PBE gives the polar orthorhombic HfO$_{2}$(100) surface in Pca2$_{1}$, #29 (10.4 Å film) an electron affinity of 2.98 eV. Experiment gives HfO2 (phase not stated) an electron affinity of 2.7 eV. r²SCAN gives the (11-20) surface of Li4CdP2 in R-3m (10.9 Å film) an electron affinity of 3.35 eV. LDA predicts that the β-Si$_{3}$N$_{4}$(0001) surface (7.3 Å film) has an electron affinity of 4.15 eV. In experiments on Si3N4 (amorphous), the electron affinity is 2.1 eV. TPSS predicts that the anti-CdCl2-type Cs$_{2}$O(11$\bar{2}$0) surface (18.6 Å film) has an electron affinity of 1.05 eV. As measured, Cs2O (R-3m) has an electron affinity of 0.6 eV. rev-vdW-DF2 gives a sheet of Ge2SSe in Pmc21 (1 layer) an electron affinity of 3.50 eV. rev-vdW-DF2 gives the (001) surface of α-MgH2 in P42/mnm (6.0 Å film) an electron affinity of 2.22 eV. PBE+D3 gives the cuprite Cu$_{2}$O(111) surface (4.9 Å film) an electron affinity of 4.48 eV. Measurements on Cu2O (cuprite, Pn-3m) find an electron affinity of 3.3 eV (approximate). r²SCAN predicts that the Te(0001) surface in P3$_{1}$21, #152 (6.0 Å film) has an electron affinity of 5.52 eV. In experiments on Te (P3121), the electron affinity is 4.6 eV. HSE06@PBE gives a two-dimensional structure of ordered In$_{0.5}$Ga$_{0.5}$Se in C2/m, #12 (2 layers) an electron affinity of 3.94 eV. HSE06@PBE gives the ordered Hg$_{0.5}$Mg$_{0.5}$Te(11$\bar{2}$0) surface in R3m, #160 (9.2 Å film) an electron affinity of 3.80 eV. LDA predicts that a thin (11$\bar{2}$0)-oriented layer of CdS (about 8 Å thick, with Se for the outermost S) has an electron affinity of 4.57 eV. HSE06 predicts that a two-dimensional structure of InTe has an electron affinity of 3.46 eV. PBE gives a thin (100)-oriented layer of ZrO$_{2}$ (about 9 Å thick, with Sn for the outermost Zr) an electron affinity of 5.28 eV. HSE06 predicts that the (11-20) surface of InGaSb2 in P3m1 (6.7 Å film) has an electron affinity of 4.24 eV. PBE+D3(BJ) gives the ordered Sn$_{0.5}$Ge$_{0.5}$O$_{2}$(001) surface in P$\bar{4}$2$_{1}$m, #113 (6.1 Å film) an electron affinity of 6.43 eV. HSE06 gives the TiSi$_{3}$C$_{4}$(11$\bar{2}$0) surface in P3m1, #156 (4.7 Å film) (remark: doubtful: the step to a band edge, which was taken from another method's bands, may not hold here) an electron affinity of 4.63 eV. r²SCAN+rVV10 predicts that the cubic AlCs$_{3}$F$_{6}$(110) surface (6.5 Å film) has an electron affinity of 0.91 eV. LAK gives a neutral Se vacancy (V$_{Se}$) (next to 1 Bi and 5 Sb) in a sheet of BiSb$_{3}$Se$_{2}$Te$_{4}$ (20-atom cell) an electron affinity of 3.91 eV. HSE06@PBE predicts that the ordered In$_{0.5}$Al$_{0.5}$N(010) surface in Pmc2$_{1}$, #26 (17.3 Å film) has an electron affinity of 3.88 eV. LDA predicts that the ordered Ge$_{0.75}$Si$_{0.25}$(11$\bar{2}$0) surface in R3m, #160 (6.0 Å film, hydrogen-capped) has an electron affinity of 3.45 eV. PBEsol predicts that the (100) surface of Al3As2Bi in I-4m2 (4.2 Å film) has an electron affinity of 3.62 eV. HSE06 gives the TiGeO$_{4}$(001) surface in I4$_{1}$/a, #88 (7.7 Å film) an electron affinity of 4.25 eV. PBEsol gives the (010) surface of Sr2ZnWO6 in P21/c (11.2 Å film) an electron affinity of 3.80 eV. HSE06 gives Bi on the Pb site (Bi$_{Pb}$) in a sheet of PbI$_{2}$ (1 in 12) an electron affinity of 3.77 eV. PBE+D3(BJ) gives a two-dimensional structure of rhombohedral InSe (1 layer) an electron affinity of 4.37 eV. Measurements on InSe (layered, R3m) find an electron affinity of 4.45 eV (few layers). PBE+D3(BJ) predicts that a sheet of alpha-SnO in P4/nmm (1 layer) has an electron affinity of 2.39 eV. In experiments on SnO (P4/nmm), the electron affinity is 3.8 eV (printed film about 4 nm thick, UPS). PBEsol gives the Ga$_{5}$AlP$_{6}$(010) surface in Cm, #8 (5.8 Å film) an electron affinity of 4.98 eV. PBE0@PBE gives the ordered ZnSe$_{0.5}$Te$_{0.5}$(11$\bar{2}$0) surface in R3m, #160 (4.2 Å film) an electron affinity of 2.68 eV. LDA predicts that the HfSiC$_{2}$(11$\bar{2}$0) surface in R3m, #160 (9.8 Å film) has an electron affinity of 3.27 eV. PBE+D3(BJ) gives a two-dimensional structure of 3R-MoSe$_{2}$ (5 layers) (remark: doubtful) an electron affinity of 3.96 eV. PBEsol gives P on the S site (P$_{S}$) in a sheet of WSSe (1 in 12) (remark: doubtful) an electron affinity of 5.58 eV. PBE gives the cubic Li$_{2}$S(111) surface (13.2 Å film) an electron affinity of 1.07 eV.